Simulation summary

| Crystal | Symmetry | System | Method | Volume [Å³/atom] | experimental value |
|---|---|---|---|---|---|
| Al4P2AsSb | P-42m | - | PBE | 23.7 | - |
| AlAs | - | - | GFN1-xTB (tight binding) | 21.7 | volume = 22.67 Å³/atom (diffraction) |
| ordered InSb0.75As0.25 | P-43m | - | AM05 | 33.8 | - |
| RbNaO | P4/nmm | at 1.5 GPa | PET-OMat-S (machine-learned potential) | 22.3 | - |
| TiTaNbCo9 | Amm2 | -3% uniaxial strain along [001] | PBE | 11.7 | - |
| LaBiAl2O6 | I-42m | at 1.5 GPa | SevenNet-l3i5+D3(BJ) (machine-learned potential) | 10.7 | - |
| SiC | P3m1 | - | PBE | 10.7 | SiC (R3m): volume = 10.34 Å³/atom (diffraction) |
| Ba2SrTi3O9 | Cmmm | -3.6% uniaxial strain along [010] | MACE-MPA-0+D3(BJ) (machine-learned potential) | 12.4 | - |
| Y2ScInN4 | C2/m | +2% biaxial strain in the (100) plane | LDA | 13.1 | - |
| Li3In2 | R-3m | - | MACE-MPA-0 (machine-learned potential) | 19.1 | volume = 19.18 Å³/atom (diffraction) |
| HfNbGe4 | F222 | - | PET-MAD-S 1.6 (machine-learned potential) | 16.8 | - |
| FePtPdNi | Pmmm | +2% uniaxial strain along [010] | PBE | 13.7 | - |